{"compound": "In3GaSe3S", "space_group": "P3m1", "system": "+1.6% biaxial strain in the (0001) plane", "method": "PBE+D3(BJ)", "atomic volume [Å^3/atom]": 27.8}
{"compound": "cubic Li2WO4", "space_group": "Fd-3m, #227", "system": "+1.2% biaxial strain in the (001) plane", "method": "PBEsol", "min. optical phonon freq. at Γ (imag. as negative) [1/cm]": 93.32, "one-third of the trace of the high-frequency dielectric tensor": 3.404}
{"compound": "orthorhombic AuGa3", "space_group": "Amm2, #38", "system": "+1.5% shear strain between [010] and [100]", "method": "r²SCAN", "calculated VBM–CBM gap [eV]": 0.00}
{"compound": "2H-GaAs", "method": "MACE-MPA-0 (machine-learned potential)", "remark": "without LO-TO splitting", "maximum zone-center phonon frequency (no LO-TO splitting) [1/cm]": 245, "measured": "GaAs (P63mc): highest zone-centre phonon = 267 cm⁻¹ (nanostructure, Raman scattering at room temperature)"}
{"compound": "cubic perovskite KSnI3", "space_group": "Pm-3m", "method": "LDA", "calculated VBM–CBM gap [eV]": 0.00}
{"compound": "hexagonal ordered Ni2Si0.5Ge0.5", "space_group": "P-6m2, #187", "method": "PBE", "remark": "doubtful: it includes the strain energy of another functional's geometry", "formation enthalpy [eV/atom]": -0.32}
{"compound": "monoclinic Sn5O6", "space_group": "P21/c, #14", "method": "rev-vdW-DF2", "calculated VBM–CBM gap [eV]": 1.77}
{"compound": "cubic KLaHfTiO6", "space_group": "F-43m, #216", "system": "at 8 GPa", "method": "PBEsol", "atomic volume [Å^3/atom]": 12.2}
{"compound": "rhombohedral NiHfO3", "space_group": "R3c, #161", "method": "revPBE", "remark": "doubtful: it includes the strain energy of another functional's geometry", "formation enthalpy [eV/atom]": -2.33}
{"compound": "CdMgS2", "space_group": "P3m1", "method": "PBEsol", "min. optical phonon freq. at Γ (imag. as negative) [1/cm]": 59.65}
{"compound": "hexagonal BaHfNi4Al6", "space_group": "P6/mmm, #191", "method": "LDA (VWN)", "electronic density of states near the Fermi level (within about 0.4 eV) [states/eV per atom]": 0.586}
{"compound": "In3B5N8", "space_group": "Pmm2", "method": "rev-vdW-DF2", "formation enthalpy [eV/atom]": -0.21}
{"compound": "tetragonal Cs2AuInCl6", "space_group": "P4/mmm, #123", "method": "PET-OMAD-S (machine-learned potential)", "min. optical phonon freq. at Γ (imag. as negative) [1/cm]": 32.35}
{"compound": "cubic ordered AlSb0.75As0.25", "space_group": "P-43m, #215", "method": "PBEsol", "min. optical phonon freq. at Γ (imag. as negative) [1/cm]": 64.30}
{"compound": "monoclinic ordered Si2.5Ge0.5C2", "space_group": "Cm, #8", "system": "+0.8% biaxial strain in the (001) plane", "method": "PET-OMAD-S (machine-learned potential)", "strain energy [meV per atom]": 1.694, "mean in-plane stress σ_∥ (positive = tensile) [GPa]": 2.819}
{"compound": "Bi2Pd", "space_group": "I4/mmm", "method": "TPSS", "electronic density of states near the Fermi level (within about 0.2 eV) [states/eV per atom]": 0.406, "average electron speed at the Fermi level [10⁵ m/s]": 8.786}
{"compound": "VCrSe2", "space_group": "C2/m", "system": "+1.2% uniaxial strain along [010]", "method": "PBE", "atomic volume [Å^3/atom]": 18.2}
{"compound": "cubic W", "space_group": "Fm-3m, #225", "method": "PBE", "D_calc [g/cm3]": 18.58, "avg. NN distance r_NN [angstrom]": 2.853, "unit-cell parameter a [angstrom]": 4.035, "average of the 12 shortest interatomic distances from the W site [angstrom]": 2.853, "measured": "W (Im-3m): density = 19.3 g/cm³ (bulk); W (γ (fcc, A1), Fm-3m): a = 4.13 Å (film, 298 K)"}
{"compound": "VNbC2", "space_group": "P-6m2", "system": "at 10 GPa", "method": "WC", "magnetic moment [μB per atom]": 0.13}
{"compound": "hexagonal LiMgPt4", "space_group": "P-6, #174", "system": "+1.2% biaxial strain in the (0001) plane", "method": "PBEsol", "electronic density of states near the Fermi level (within about 0.2 eV) [states/eV per atom]": 0.494, "strain energy [meV per atom]": 4.667, "mean in-plane stress σ_∥ (positive = tensile) [GPa]": 4.177}
{"compound": "orthorhombic TaCoP", "space_group": "Pnma, #62", "method": "PBE", "magnetic moment [μB per atom]": 0.00}
{"compound": "Mn2IrPd", "space_group": "P4/mmm", "method": "r²SCAN", "remark": "doubtful", "electronic density of states near the Fermi level (within about 0.4 eV) [states/eV per atom]": 0.664}
{"compound": "orthorhombic SrYCo4C4", "space_group": "F222, #22", "system": "-3% biaxial strain in the (001) plane", "method": "PET-OMat-S (machine-learned potential)", "atomic volume [Å^3/atom]": 11.3}
{"compound": "RuCoSi4", "space_group": "R-3m", "method": "r²SCAN", "atomic volume [Å^3/atom]": 13.7}